NaH₃SO₅ (space group Cc); a learned potential, on a structure that the potential relaxed and DFT didn't; V_MLIP (MLIP-relaxed geometry, not DFT-relaxed) 10.51 A^3/atom; MLIP formation energy (MLIP-relaxed structure, no DFT relaxation) -1.545 eV/atom; MLP-predicted formation energy with respect to competing phases for a structure relaxed by the MLP only, without DFT -5 meV/atom; vs measured: volume 10.83 Å³/atom (diffraction), formation enthalpy -1421 kJ/mol (298.15 K, critically evaluated thermochemical data)